First-principles data

In2GeS (R-3m) was studied in DFT-LDA, where its cell volume per atom equals 21.3 Å³/atom. Within DFT (PBEsol), SnHgS2 (P-3m1) is found to have a cell volume per atom of 25.1 Å³/atom. Within HSE06 hybrid DFT, CuCNSe (P6_3mc) (lattice parameters set to CuCNS values) is found to have a theoretical direct band gap of 3.136 eV. Within PET-OMat-S+D3(BJ) (machine-learned potential), Na2SrI4 (C2/m) is found to have a Hill-averaged shear modulus G_H of 5.69 GPa, a VRH Young's modulus of 15.06 GPa, a Hill-averaged Poisson ratio of 0.323, a speed of sound (longitudinal, polycrystalline) of 2.347 km/s, a shear sound speed (polycrystalline) of 1.200 km/s and a θ_D from elastic constants of 118.6 K. Measurements on unstrained V2O3 (monoclinic, antiferromagnetic insulator, C2/c) find a band gap of 0.75 eV (single crystal, optical conductivity). Within r2SCAN meta-GGA, corundum V2O3 (R-3c) (-1% biaxial strain in the (10-10) plane) is found to have a theoretical VBM–CBM gap of 0.00 eV. BaPb2S3 (Immm) was studied in PET-OMat-S (machine-learned potential), where its ΔH_f equals -1.05 eV atom⁻¹. Within HSE06 hybrid DFT, Sc2RuFe (P4/mmm) (remark: doubtful; without LO-TO splitting) is found to have a maximum zone-center phonon frequency (no LO-TO splitting) of 317 1/cm. Within DD-r2SCANH, KHI2 (I4/mcm) (-1.5% (001) biaxial strain) is found to have a theoretical VBM–CBM gap of 5.89 eV. Within DFT-LDA, CuC2N3 (Cmcm) (remark: doubtful: it relaxed to a cell whose proportions differ from the given one's by over 8%) is found to have a cell volume per atom of 12.0 Å³/atom. La2SnSi3Sb2 (Fmmm) was studied in HSE06 hybrid DFT, where its bulk modulus K equals 67 GPa. Within PBEsol+SOC, NaICl6 (R-3) is found to have a theoretical direct band gap of 2.260 eV. SrReF6 (R-3) was studied in DFT (PBEsol), where its elastic stiffness coefficient c44 equals 10.60 GPa, its largest atomic spin magnetic moment equals 1.704 Bohr magnetons, its Hill-averaged Poisson ratio equals 0.015, its speed of sound (longitudinal, polycrystalline) equals 2.021 km/s, its shear sound speed (polycrystalline) equals 1.418 km/s and its θ_D from elastic constants equals 168.1 K.